PBEsol gives InH2Cl (P6/mmm) an atomic volume of 15.1 Å³ per atom. MACE-MPA-0 (machine-learned potential) gives tetragonal LaGe2TaO8 (I-4m2, #119) an atomic volume of 13.0 Å³ per atom. PET-OMat-S (machine-learned potential) gives monoclinic MoW2Ta2N5 (C2, #5) (at 8 GPa) an atomic volume of 10.3 Å³ per atom. PET-OMat-S (machine-learned potential) predicts that monoclinic TaLaBa2O6 (C2/m, #12) has an atomic volume of 16.6 Å³ per atom. LDA gives tetragonal Ti2PbSrO6 (P4/mmm, #123) (+1% biaxial strain in the (001) plane) an atomic volume of 11.8 Å³ per atom. r2SCAN predicts that orthorhombic Si5C3Ge2 (Imm2, #44) has an atomic volume of 13.9 Å³ per atom. PBEsol predicts that cubic Zr3HfSe8 (P-43m, #215) (at 2 GPa) has an atomic volume of 22.7 Å³ per atom. PET-OMAD-S (machine-learned potential) predicts that monoclinic WO3 (P21/c) has an atomic volume of 13.7 Å³ per atom. As measured, it has a volume of 13.22 Å³/atom (diffraction).